Calculated properties

GeSi$_{3}$C$_{3}$Sn (Amm2, orthorhombic) by HISS (remark: without LO-TO splitting) => maximum zone-center phonon frequency (no LO-TO splitting) 796 cm^-1
IrRuZrSi$_{2}$ (I-4m2, tetragonal), constrained to the ZrRuCoSi$_{2}$ lattice by DFT-PBEsol => room-temperature resistivity 15.8 μΩ cm
B$_{3}$N$_{2}$P (Imm2, orthorhombic) by DFT (r2SCAN) (remark: without LO-TO splitting) => maximum zone-center phonon frequency (no LO-TO splitting) 1012 cm^-1
Mg₂ZnSSeTe (C2) by DFT-PBEsol => low-frequency dielectric constant 8.6
InAl2Sb3 (Imm2) by SOGGA11-X => calculated band-gap energy 2.98 eV
BiAgF$_{4}$ (I4$_{1}$/amd, tetragonal), (001) plane strained biaxially by +2.4% by DFT-PBEsol (remark: without LO-TO splitting) => maximum zone-center phonon frequency (no LO-TO splitting) 406 cm^-1
Bi2O2S (Fmmm) by DFT (r2SCAN) => calculated band-gap energy 1.21 eV
ZnV$_{6}$Sb (Pm-3, cubic) by hybrid DFT (HSE06) => calculated band-gap energy 0.00 eV
LuFClI (R3m, rhombohedral) by PBEsol+D3(BJ) => calculated min. direct gap 2.862 eV
tetragonal BiOBr by PBEsol+U => frequency of the lowest Γ-point optical mode (negative values denote imaginary frequencies) 66.76 cm^-1
Pb$_{2}$MgS$_{3}$ (Immm, orthorhombic) by AM05 (remark: doubtful) => directionally averaged hole effective mass (harmonic mean) 0.272 m_0
B35 FeGe by DFT-PBEsol (remark: without LO-TO splitting) => maximum zone-center phonon frequency (no LO-TO splitting) 346 cm^-1; vs expt.: FeGe (cubic B20, P213): highest zone-centre phonon = 290 cm⁻¹ (single crystal, far-infrared reflectivity)
Mo$_{5}$Ta (P4/mmm, tetragonal) by DFT-PBEsol => volume 15.7 Å3/atom
hexagonal diamond Si (P63/mmc), +2% biaxial strain in the (11-20) plane by GW (G0W0@r2SCAN) => calculated min. direct gap 1.668 eV; vs expt.: unstrained Si (Fd-3m): smallest direct gap = 3.4 eV (300 K)
CdCa$_{3}$O$_{4}$ (Pmmm, orthorhombic) by DFT-PBEsol => compression modulus 121 GPa
MgCd$_{2}$S$_{2}$Te (Imm2, orthorhombic) by DFT-PBEsol => Debye temperature from elastic constants 209.0 K
ordered HfTe$_{0.75}$Se$_{0.25}$ (C2, monoclinic) by DFT-PBEsol => compression modulus 119 GPa
InLuY$_{2}$O (P4/mmm, tetragonal) by SevenNet-l3i5 (machine-learned potential) (remark: without LO-TO splitting) => maximum zone-center phonon frequency (no LO-TO splitting) 286 cm^-1
ordered ScTe$_{0.5}$S$_{0.5}$ (R3m, rhombohedral), (11-20) plane strained biaxially by +2% by hybrid DFT (HSE06) (remark: doubtful: the average over energy may be far from the value at the Fermi level itself, and can even change the other way) => density of states within about 0.2 eV of the Fermi energy 0.152 states/eV per atom
IrRuMoMg (F-43m, cubic) by DFT (LDA) (remark: without LO-TO splitting) => maximum zone-center phonon frequency (no LO-TO splitting) 346 cm^-1
CdGaAsS (R3m) by DFT-PBEsol => directionally averaged hole effective mass (harmonic mean) 0.095 m_0
AgPd$_{3}$ (Pm-3m, cubic) by r2SCAN+D3(BJ)-ATM => volume 15.3 Å3/atom
BiSr$_{3}$Br$_{3}$ (Pm-3m, cubic) by DFT-PBEsol => average electron effective mass 0.36 m_0
ZnHg$_{2}$Sn$_{2}$S$_{5}$ (I-4m2, tetragonal) by DFT-PBEsol => enthalpy of formation -0.28 eV atom⁻¹
tetragonal KN$_{3}$, -3% [100] uniaxial strain, lateral dimensions fixed by DFT (r2SCAN) => frequency of the lowest Γ-point optical mode (negative values denote imaginary frequencies) 104.5 cm^-1, average electronic part of the relative permittivity 2.522, long-wavelength index of refraction (isotropic average) 1.588; vs expt.: unstrained KN3 (I4/mcm): electronic permittivity = 2.3
ScYCSe (P-6m2, hexagonal) by DFT-PBEsol (remark: doubtful) => ρ$_{ab}$ (phonon-limited, 300 K) 78.17 μΩ cm, ρ$_{ph}$(300 K) along c 179.6 μΩ cm, electron-phonon coupling strength λ 0.197, electron MFP at room temperature 9.879 nm
ordered ZnS$_{0.5}$Se$_{0.5}$ (I-42d, tetragonal), (110) plane strained biaxially by -0.5% by DFT (r2SCAN) => E$_{strained}$ − E$_{unstrained}$ 0.444 meV per atom, average of the two in-plane principal stresses (tension taken as positive) -0.679 GPa
Sc$_{2}$S$_{3}$ (Pbcn, orthorhombic) by MACE-MPA-0 (machine-learned potential) (remark: without LO-TO splitting) => maximum zone-center phonon frequency (no LO-TO splitting) 317 cm^-1
Ba$_{2}$PI (R-3m, rhombohedral) by GW (G0W0@PBE) => calculated band-gap energy 2.08 eV
ordered Si$_{0.5}$Ge$_{0.125}$Sn$_{0.375}$ (Cmm2, orthorhombic), (001) plane strained biaxially by +3% by DFT-PBEsol => density of states within about 0.2 eV of the Fermi energy 0.044 states/eV per atom, E$_{strained}$ − E$_{unstrained}$ 14.41 meV per atom, average of the two in-plane principal stresses (tension taken as positive) 2.924 GPa
PdRhTi$_{4}$ (P4/mmm, tetragonal) by DFT-PBEsol => density of states within about 0.2 eV of the Fermi energy 0.680 states/eV per atom, polycrystalline shear modulus in the Voigt-Reuss-Hill approximation 72.11 GPa, VRH Young's modulus 188.8 GPa, elastic tensor component C$_{11}$ 251.5 GPa, elastic tensor component C$_{12}$ 122.1 GPa, elastic tensor component C$_{13}$ 134.1 GPa
HfSi2C3 (Imm2) by hybrid DFT (HSE06) => volume 12.0 Å3/atom